Computed values

DFT-r2SCAN run on YCu4In in No. 216 finished: longitudinal speed of sound in a polycrystal = 4.803 km/s, transverse speed of sound in a polycrystal = 2.619 km/s, elastic Debye temperature = 349.1 K; vs experiment: Debye temperature 330 K (calorimetric, relaxation calorimetry)
DFT-PBEsol run on CsRhTe2 in No. 166 (remark: doubtful) finished: mean electronic relative permittivity = 17.11, long-wavelength refractive index (mean over directions) = 4.136
DFT-r2SCAN run on CrCl3 in No. 167, at the lattice parameters of MoCl3 finished: lowest optical phonon at the zone centre (negative if imaginary) = 107.8 cm⁻¹
MACE-MPA-0 (machine-learned potential) run on B3AlP2Sb2 in No. 156 (remark: doubtful: it relaxed to a cell whose proportions differ from the given one's by over 8%) finished: elastic constant C44 = 29.87 GPa, Poisson's ratio (Hill average) = 0.338, longitudinal speed of sound in a polycrystal = 5.690 km/s, transverse speed of sound in a polycrystal = 2.813 km/s, elastic Debye temperature = 369.2 K
DFT-PBEsol run on TaRuGe in No. 187 finished: volume = 15.1 Å³/atom
DFT-HSE06 run on BaAg2SiTe2SSe in No. 8 (remark: doubtful: it includes the strain energy of another functional's geometry) finished: energy of mixing from BaAg2SiS3Se and BaAg2SiTe3Se in the Cm structure = 13.15 meV/atom
vdW-DF3-opt1 run on In3Ga2Al2As7 in No. 119 finished: volume = 25.2 Å³/atom
r2SCAN+SOC run on GaAl3P2Bi2 in No. 160, biaxial ε_∥ = +0.75%, (0001) plane finished: energy relative to the unstrained cell = 1.141 meV/atom, mean in-plane stress, positive in tension = 0.930 GPa